pyrite-type zinc disulfide | GGA-PBE | formation energy from the elements -0.37 eV/atom
tetragonal strontium molybdate(VI) | GGA-PBE | formation energy from the elements -2.58 eV/atom [observed: formation enthalpy -1549 kJ/mol (298 K, Kubaschewski's thermochemical tables)]
InRbS2 (space group C2/c) | GGA-PBEsol | formation energy from the elements -0.96 eV/atom
In3Ru (space group P4_2/mnm) | r²SCAN | formation energy from the elements -0.24 eV/atom